{"compound": "Al4GaAs3Sb2 (11-20)", "space_group": "R3m", "system": "6.2 Å thick film", "method": "r2SCAN", "IP [eV]": 5.34}
{"compound": "CuH2AsO4", "space_group": "Pna21", "system": "neutral H vacancy (site 2 of 2), 32-atom cell, from the pure elements", "method": "r2SCAN+D4", "remark": "doubtful: it includes the strain energy of another functional's geometry", "E_form [eV]": 0.43}
{"compound": "GeTiO3", "space_group": "R-3", "system": "isolated sheet, 1 ML", "method": "rev-vdW-DF2", "CBM effective mass [m_0]": 3.08}
{"compound": "Cu", "system": "thin film exposing the (0001) face, t ≈ 15 Å, outermost Cu atoms replaced with Pd", "method": "PBE", "work function Φ [eV]": 5.22}
{"compound": "ordered WGe0.25Si1.75", "space_group": "Amm2", "method": "PBE", "mean density of states in a window of roughly ±0.4 eV centred on EF [states/eV per atom]": 0.158}
{"compound": "Nb2Ti3CN4", "space_group": "Cm", "method": "r2SCAN", "ΔEf [eV/atom]": -1.51}
{"compound": "W4SeTe7", "space_group": "Pm", "system": "Cr substituting for W (site 3 of 4), 12.5% Cr", "method": "HSE03", "remark": "doubtful", "theoretical max. energy gap near EF [eV]": 0.710, "theoretical energy separation between the highest filled and lowest empty states [eV]": 0.710}
{"compound": "YCaNa3Se4", "space_group": "P-43m", "system": "neutral V_Y, 36-site supercell, all Δμ = 0 relative to the elemental phases", "method": "r2SCAN", "E_form [eV]": 9.00}
{"compound": "Mg2Cs2Br3I3", "space_group": "P-6m2", "method": "PBEsol", "atomic volume [Å³/atom]": 36.7}
{"compound": "Re2YSiC", "space_group": "Cmcm", "method": "rev-vdW-DF2", "mean density of states in a window of roughly ±0.4 eV centred on EF [states/eV per atom]": 0.490}
{"compound": "GaInAg2Te4", "space_group": "I-4", "system": "Sn_Ga, 1 out of 5", "method": "HSEsol", "maximum spin magnetic moment on a single atom [μ_B]": 0.088}
{"compound": "SnTiSe4 (110)", "space_group": "Imma", "system": "7.8 Å thick film", "method": "PBE", "IP [eV]": 5.68}
{"compound": "GeSb2Se2Te2", "space_group": "R3m", "method": "LDA", "remark": "doubtful: the gap is so narrow that the bands may be inverted", "CBM effective mass [m_0]": 0.11}
{"compound": "CdCl2-type CdBr2", "method": "LDA", "theoretical E_gap [eV]": 2.54, "measured": "band gap = 4.5 eV"}
{"compound": "β-Sn3N4", "space_group": "P63/m", "system": "(0001) surface, 5.2 Å film", "method": "RPBE", "IP [eV]": 5.26, "measured": "Sn3N4 (Fd-3m): ionisation energy = 5.9 eV (film)"}
{"compound": "ordered MgSe0.75Te0.25", "space_group": "Cm", "system": "neutral Se_Mg (site 2 of 4), 32-site supercell, all Δμ = 0 relative to the elemental phases", "method": "SCAN", "remark": "doubtful: it includes the strain energy of another functional's geometry", "E_form [eV]": 3.93}